At the DFT-PBEsol level, vacancy-ordered double perovskite Rb2TiCl6 (Fm-3m) (on the lattice of K2TiCl6) (remark: without LO-TO splitting) shows an ω_max(Γ) of 334 1/cm.
According to HSE06@PBE, orthorhombic NbO₅Ta (Pmc2₁) (ε_biax = +3% in the (010) plane) has a calculated direct band gap of 4.498 eV.
According to SevenNet-0 (machine-learned potential), TiNiZn2 (P4/mmm) (remark: doubtful: it relaxed to a cell whose proportions differ from the given one's by over 8%) has a volume per atom of 13.7 Å³/atom.
According to GFN1-xTB (tight binding), trigonal Al₃AsP₂ (P3m1) (under uniaxial strain of +0.75% in the [0001] direction) has a volume per atom of 21.5 Å³/atom.
At the HSE06@PBE level, cubic Na₂O (sodium oxide) (Fm3̄m) (strained +1.5% in shear between [001] and [110]) (remark: doubtful: the k-points may have missed a band edge, or a crossing of bands) shows a calculated band gap of 3.50 eV.
At the DFT-PBEsol level, orthorhombic lanthanum scandate (ε_biax = -2% in the (001) plane) shows a CBM effective mass of 1.14 m_e.
At the PET-MAD-S 1.6 (machine-learned potential) level, monoclinic AsGa₄P₂Sb (Cm) shows a wavenumber of the lowest-lying optical phonon at the Brillouin zone centre (negative if imaginary) of 60.50 1/cm.
According to MACE-MPA-0+D3(BJ) (machine-learned potential), tetragonal Mg₂O₅Zn₃ (I4̄m2) has a C44 of 69.48 GPa.
According to HSE06@PBE, anti-Ruddlesden-Popper Sr4Sb2O (I4/mmm) (+2.25% shear strain between [100] and [001]) has a calculated direct band gap of 1.758 eV.
According to WC, orthorhombic CoLi₆MnN₄ (I222) (remark: doubtful; without LO-TO splitting) has an ω_max(Γ) of 714 1/cm.
At the DFT-PBE level, chalcostibite-type copper antimony diselenide (ε_biax = -1.5% in the (001) plane) shows a calculated band gap of 0.54 eV. When unstrained CuSbSe2 (Pnma) is measured, the band gap is 1.09 eV (approximate value).
According to DFT-PBEsol, tetragonal Co₂FeNi (P4/mmm) (ε_biax = +3.6% in the (001) plane) has a density of states within about 0.2 eV of the Fermi energy of 1.154 states/eV per atom, a mean Fermi velocity ⟨vF⟩ of 2.767 10⁵ m/s, a spin polarization near EF of -65.48 %, a maximum local spin moment of 2.432 Bohr magnetons, an energy difference ΔE with respect to the unstrained lattice of 20.82 meV/atom and a mean biaxial stress (tension positive) of 7.706 GPa.
At the DFT (LDA) level, cubic PbTiO₃ (lead titanate) (Pm3̄m) (keeping the PbCrO₃ lattice) shows a calculated direct band gap of 1.389 eV.
According to SevenNet-0 (machine-learned potential), trigonal Al₅InN₆ (P3̄m1) has a volume per atom of 9.0 Å³/atom.
At the PET-OMAD-S (machine-learned potential) level, rhombohedral CHf₂Si (R3̄m) (strained +3.38% in shear between [112̄0] and [0001]) shows an energy difference ΔE with respect to the unstrained lattice of 4.471 meV/atom and a shear stress of 2.791 GPa.
At the DFT-PBEsol level, alpha-vanadium pentoxide (ε_biax = -1.2% in the (001) plane) shows a volume per atom of 12.6 Å³/atom. Experiment gives unstrained V2O5 (Pmmn) a volume of 12.80 Å³/atom (292 K, diffraction).
At the DFT-PBE level, Ta2NbN3 (P-6m2) shows a volume per atom of 10.9 Å³/atom.
At the PET-MAD-S 1.6 (machine-learned potential) level, orthorhombic N₅Sc₄Y (Immm) (ε_biax = -3% in the (100) plane) shows a volume per atom of 11.4 Å³/atom.
At the DFT-r2SCAN level, CaLaTi2O6 (Fm-3m) (at 1.5 GPa) shows a density of states within about 0.2 eV of the Fermi energy of 0.253 states/eV per atom.
According to DFT-PBE, trigonal Cl₆MnNb (P3̄1m) (keeping the MnNbBr₆ lattice) has a maximum local spin moment of 4.582 Bohr magnetons.
According to DFT-PBEsol, wurtzite aluminum antimonide (remark: doubtful) has an orientationally averaged electronic relative permittivity εr,∞ of 11.68. When AlSb (F-43m) is measured, the electronic permittivity is 10.24 (300 K).
At the RPBE level, trigonal Cd₂HgSTe₂ (P3m1) shows a volume per atom of 34.5 Å³/atom.
According to DFT (LDA), AlCu (P-6m2) (+2.4% biaxial strain in the (0001) plane, other dimensions held) (remark: without LO-TO splitting) has an ω_max(Γ) of 299 1/cm.
According to SevenNet-l3i5 (machine-learned potential), monoclinic GePd₂Si (P2₁/m) (ε_biax = +0.75% in the (010) plane) has an energy difference ΔE with respect to the unstrained lattice of 0.451 meV/atom and a mean biaxial stress (tension positive) of 0.615 GPa.
According to DFT-PBE, orthorhombic Cu₃InMn₂ (Cmc2₁) has a volume per atom of 14.7 Å³/atom.
According to DFT-PBE, a nanosheet of PtSe₄Sn (both in-plane lattice constants changed by -1.5%) has a calculated band gap of 0.77 eV.
At the PET-OMat-S+D3(BJ) (machine-learned potential) level, Hg3S2Te (C2) (+3.6% biaxial strain in the (100) plane) shows a volume per atom of 27.3 Å³/atom.
According to PBE+D3(BJ), MgCd2Zn3O6 (P3m1) (+2% biaxial strain in the (0001) plane, other dimensions held) has a hole eff. mass (directional harmonic avg.) of 0.473 m_e.
At the SCAN level, a sheet of MoSSe shows a calculated direct band gap of 1.648 eV.
According to MACE-MPA-0 (machine-learned potential), rhombohedral Co₄GaMn₂Sn (R3̄m) has a volume per atom of 12.7 Å³/atom.
At the DFT-r2SCAN level, tetragonal CuInO (P4₂22) shows a cell parameter a of 6.943 Å, a c-axis length of 4.415 Å, a volumetric mass density of 6.066 g/cm³ and an average nearest-neighbor distance of 1.986 Å.
At the PBE+D3(BJ) level, monoclinic MoO₄W (Cm) (at a pressure of 4 GPa) (remark: doubtful) shows a CBM effective mass of 0.65 m_e.